Computed values

With r2SCAN+D4, we obtain for SrCaN4 in C2 an average DOS within approximately ±0.4 eV of the Fermi level of 0.450 states/eV per atom.
With HISS+SOC, we obtain for Al2Te2ClBr in Cm a calculated Eg^dir of 3.334 eV.
With HSE03, we obtain for PdNbGe in P-62m an average DOS within approximately ±0.2 eV of the Fermi level of 0.656 states/eV per atom.
With DFT-r2SCAN, we obtain for ZrBa6O8 in Fm-3m a volume of 20.9 Å3/atom.
Calculations on GaAl6Sb7 in I-4m2 with DFT-r2SCAN yield a calculated band gap of 1.25 eV.
With DFT-r2SCAN, we obtain for Hg3SnS4 in P-43m a me* of 0.30 m₀.
Calculations on PdSb2 in Pnnm (-2.4% [010] uniaxial strain) with optB86b-vdW yield a volume of 23.8 Å3/atom. In experiments on unstrained PdSb2 (Pa-3), the volume is 22.45 Å³/atom (diffraction).
With DFT-PBEsol, we obtain for Ta2IrCo5 in Amm2 (remark: without LO-TO splitting) an ω_max(Γ) of 292 cm⁻¹.
With DFT-r2SCAN, we obtain for LaMoNAs in P4/nmm a D_calc of 7.531 g/cm^3, an average distance from each atom to its closest neighbor of 2.168 Å, a unit-cell edge length a of 4.004 Å, a cell length c of 8.906 Å and an average nearest-neighbor distance at the 4-coordinate Mo site of 2.510 Å.
With HSEsol, we obtain for SnCuAg2S4 in Fmm2 a calculated band gap of 0.00 eV.
With DFT-PBEsol, we obtain for CdHf3N4 in Pm-3m a Poisson's ratio from the Hill-averaged bulk and shear moduli of 0.254, a vL (polycrystal) of 6.085 km s⁻¹, a S-wave velocity of the polycrystalline material of 3.493 km s⁻¹ and a Debye temperature (elastic) of 508.6 K.
Calculations on ordered MgSiP0.5Sb0.5As in C2 ((001) biaxial strain, ε∥ = +3%, ε⊥ = 0) with DFT-r2SCAN yield an E(ε) − E(0) of 19.19 meV/atom and a ⟨σ∥⟩ (tension positive) of 3.982 GPa.
Calculations on Ca2GaSbO6 in I4/m with DFT-PBEsol yield an average high-frequency dielectric constant of 4.357, a long-wavelength refractive index n∞ averaged over polarisation directions of 2.087 and a double refraction (ne − no) of 0.016.
With PET-MAD-S 1.6 (machine-learned potential), we obtain for ordered La3Al1.5Ga0.5Ge in C2 a polycrystalline shear modulus in the Voigt-Reuss-Hill approximation of 22.75 GPa, a VRH Young's modulus of 59.63 GPa, a highest Γ-point phonon frequency of the simulation cell of 239.8 cm⁻¹, a mixing enthalpy with respect to Amm2 La2AlGa and Amm2 La2AlGe of 1.064 meV/atom, a Poisson's ratio from the Hill-averaged bulk and shear moduli of 0.311 and a vL (polycrystal) of 3.855 km s⁻¹.
With DFT-r2SCAN, we obtain for LuSc3N4 in P-6m2 a me* of 0.37 m₀.
With rVV10, we obtain for SnBeSeTe in P63mc a volume of 27.6 Å3/atom.
Calculations on ZnCN2 in I-42d (at 2 GPa) with r2SCANh yield a calculated band gap of 4.73 eV. Measurements on ZnCN2 (I-42d) at ambient pressure find a band gap of 4.32 eV (indirect gap).
Calculations on InRhTiMg in F-43m with DFT-r2SCAN yield an elastic stiffness c44 of 70.47 GPa, a Poisson's ratio from the Hill-averaged bulk and shear moduli of 0.359, a vL (polycrystal) of 5.041 km s⁻¹, a S-wave velocity of the polycrystalline material of 2.366 km s⁻¹ and a Debye temperature (elastic) of 310.7 K.
Calculations on NbMg4O5 in I4/m with DFT-PBEsol yield an elastic stiffness c33 of 359.8 GPa, an elastic stiffness c44 of 87.57 GPa, a Poisson's ratio from the Hill-averaged bulk and shear moduli of 0.269, a vL (polycrystal) of 7.856 km s⁻¹, a S-wave velocity of the polycrystalline material of 4.417 km s⁻¹ and a Debye temperature (elastic) of 683.0 K.
Calculations on Pb2CdSnSe4 in R-3m with DFT-PBEsol yield a formation energy per atom of -0.49 eV per atom.
Calculations on GaNb in Cmcm (under biaxial strain of -1.5% in the (010) plane) with TM yield a volume of 16.0 Å3/atom.
With sX-LDA, we obtain for Xe in P6_3/mmc (at a pressure of 3 GPa) a lowest zone-centre optic mode frequency (negative when imaginary) of 40.93 cm⁻¹.
Calculations on TiRuPtCu in Pmmm with MACE-MPA-0 (machine-learned potential) yield a K0 of 217 GPa.
Calculations on CaPbO3 in C2/m with DFT-r2SCAN yield a formation energy per atom of -1.88 eV per atom.